DFT results

hybrid DFT (HSE06) gives LiF (space group Cmc21) a magnetic moment of 0.00 μB per atom.
r2SCANh gives CrMoO3 (space group R-3) an atomic volume of 10.4 Å3/atom.
r2SCAN+rVV10 predicts that Li2ZnCl4 (space group I-42m) has a D_calc of 2.35 g/cc, an E_compound − E_competing phases of 21 meV/atom and a cohesive energy Ec of 3.26 eV atom⁻¹.
DFT (r2SCAN) gives H1 La1 Te1 (space group P-6m2) a magnetic moment of 0.00 μB per atom.
DFT (r2SCAN) gives Ti3SnH (space group Pm-3m) (element: H) a hull distance of the fully H-depleted structure of 41 meV/atom.
DFT (r2SCAN) gives RhF6 (space group Im-3m) a formation energy from the elements of -1.40 eV atom⁻¹.
DFT (r2SCAN) gives Ag1 Ba2 Fe1 O5 (space group P4/mmm) an atomic volume of 14.3 Å3/atom.
r2SCAN+rVV10 gives As1 Ge3 Rb1 S5 (space group C2) a D_calc of 3.58 g/cc, an E_compound − E_competing phases of 33 meV/atom and a cohesive energy Ec of 3.69 eV atom⁻¹.
a learned potential, on a structure that the potential relaxed and DFT didn't predicts that Al2 Co1 (space group Fddd) has a V_MLIP (MLIP-relaxed geometry, not DFT-relaxed) of 13.80 Å3/atom, an energy of formation ΔEf from a machine-learned interatomic potential at the geometry optimized with that potential rather than DFT of -0.403 eV atom⁻¹ and a ML-potential decomposition energy (negative if stable, structure relaxed by the potential and not by DFT) of 74 meV/atom.
Experiment gives AuAl2 (Fm-3m) a volume of 18.00 Å³/atom (diffraction) and a formation enthalpy of -30.2 kcal/mol (298 K). DFT (PBEsol) predicts that purple plague (AuAl2) (compare: elements) has a V0 (PBEsol) of 18.03 Å3/atom and a formation energy calculated with the PBEsol functional of -0.451 eV atom⁻¹.
In the lab, Al1 Cl4 Cu1 (P-42c) shows an optical gap of 4.3 eV (powder, diffuse reflectance edge). hybrid DFT (HSE06) predicts that Al1 Cl4 Cu1 (space group Pmn21) has a calculated minimum direct energy gap of 4.63 eV.
hybrid DFT (HSE06) gives Lu5 N6 O6 Ta3 (space group P1) a calculated minimum direct energy gap of 3.84 eV and a D_calc of 10.01 g/cc.
r2SCAN+rVV10 gives Eu1 Te1 (space group P63/mmc) a magnetic moment of 3.50 μB per atom.
LAK gives P1 Rb1 Zn1 (space group P63/mmc) a D_calc of 3.77 g/cc and an E_compound − E_competing phases of -106 meV/atom.
r2SCAN+U predicts that Al1 Cs3 Ni1 O5 (space group Cmcm) has a D_calc of 4.14 g/cc and an E_compound − E_competing phases of 117 meV/atom.
hybrid DFT (HSE06) gives Li1 O2 Sm1 (space group Pnma) (remark: 4f levels left out) a calculated minimum direct energy gap of 5.99 eV.
DFT (r2SCAN) gives Ho1 Mn2 Si2 (space group I4/mmm) a D_calc of 7.05 g/cc, an E_compound − E_competing phases of -56 meV/atom and an electronic DOS g(EF) of 0.37 per eV per atom.
r2SCAN+U predicts that BaFeO3 (space group Cm) has a formation energy from the elements of -2.20 eV atom⁻¹.
HSEsol gives Al2 Mg1 Te4 (space group I-4) an atomic volume of 31.8 Å3/atom.
DFT (r2SCAN) gives Co4 Mn1 Th1 (space group P-6m2) a magnetic moment of 1.50 μB per atom.
r2SCAN+U predicts that F6 Fe1 Ni1 Rb1 (space group Pmmm) has a magnetic moment of 0.00 μB per atom.
DFT (r2SCAN) gives ordered Mg0.5Cd0.5Rh (space group Fm-3m) a D_calc of 9.11 g/cc, an E_compound − E_competing phases of 36 meV/atom, a cohesive energy Ec of 3.69 eV atom⁻¹ and an electronic DOS g(EF) of 0.56 per eV per atom.
DFT (r2SCAN) predicts that LaIrPtGeSi (space group P4/nmm) has a D_calc of 11.33 g/cc, an E_compound − E_competing phases of -27 meV/atom, a cohesive energy Ec of 6.17 eV atom⁻¹ and an electronic DOS g(EF) of 0.34 per eV per atom.
hybrid DFT (HSE06) predicts that Cs2TlNiO4 (space group Cmc21) has a HSE06 band gap of 2.78 eV.
hybrid DFT (HSE06) gives Ba1 Br6 Ra2 (space group P-62m) a calculated Eg of 4.94 eV.
DFT (r2SCAN) gives Ru3 V1 (space group P63/mmc) an atomic volume of 13.4 Å3/atom.
r2SCAN+rVV10 gives F2 Na1 Tl1 (space group C2/c) a calculated Eg of 2.63 eV.
DFT (r2SCAN) predicts that Sc2AlGe2 (space group P4/mbm) has a formation energy from the elements of -0.73 eV atom⁻¹.
DFT (r2SCAN) gives Ba1 Bi1 N5 Ta2 (space group Amm2) an atomic volume of 14.6 Å3/atom.
r2SCAN+rVV10 predicts that ordered PdI0.5Br0.5Cl (space group P1) has a D_calc of 5.37 g/cc, an E_compound − E_competing phases of 28 meV/atom and a cohesive energy Ec of 2.91 eV atom⁻¹.
r2SCAN0 gives Al1 F4 Na1 (space group Cmcm) a calculated Eg of 10.56 eV.
DFT (r2SCAN) predicts that Cl1 Mg2 N4 Y3 (space group R-3m) has a D_calc of 4.65 g/cc, an E_compound − E_competing phases of 19 meV/atom and a cohesive energy Ec of 5.33 eV atom⁻¹.